Computed values

According to PET-OMat-S (machine-learned potential), Ta2B (I4/mcm) (+1.5% uniaxial strain along [100]) has a volume per atom of 13.9 A^3/atom. Experimentally, unstrained Ta2B (I4/mcm) has a volume of 13.56 Å³/atom (diffraction).

According to r2SCAN meta-GGA, rhombohedral magnesium cadmium selenide (Mg3Cd4Se7) (R3m) has a volume per atom of 27.8 A^3/atom.

At the r2SCAN meta-GGA level, cubic Na3TeF (Pm-3m) shows a volume per atom of 20.2 A^3/atom.

According to DFT (PBEsol), cubic IrAg intermetallic (Pm-3m) has a volume per atom of 15.2 A^3/atom.